Simulation summary

Q: What does SG4 give for ordered Zn$_{0.4}$Hg$_{0.6}$S$_{0.4}$Te$_{0.6}$ (#8)?
A: The volume is 28.0 Å³/atom.

Q: What does DFT-HSE06 give for OsW$_2$Te$_4$ (#2)?
A: The volume is 25.6 Å³/atom.

Task: estimate the DFT-r2SCAN result for CdCuAgGeSe$_4$ (#5).
Answer: volume 24.7 Å³/atom

Q: What does PBE0-1/3 give for Cd$_2$MgS$_2$Se (#8)?
A: The volume is 25.4 Å³/atom.

Task: estimate the PET-MAD-S 1.6 (machine-learned potential) result for ordered In$_{0.2}$Al$_{0.6}$Ga$_{0.2}$P$_{0.6}$As$_{0.4}$ (#8).
Answer: volume 22.4 Å³/atom

Q: What does DFT-r2SCAN give for MnP-type PdGe (#62)?
A: The volume is 16.1 Å³/atom.
Experiment gives it a volume of 15.75 Å³/atom (diffraction).

Q: What does DFT-r2SCAN give for In$_3$Rh$_7$ (#12)?
A: The volume is 15.4 Å³/atom.

Task: estimate the PET-MAD-S 1.6 (machine-learned potential) result for ordered Ge$_{0.25}$Si$_{0.75}$ (#67).
Answer: volume 22.0 Å³/atom